Computed values

t-HfO2, +1% axial strain in the [110] direction by PET-OMat-S (machine-learned potential) → cell volume per atom 11.3 Å3/atom [experiment: unstrained HfO2 (P21/c): volume = 11.53 Å³/atom (diffraction)]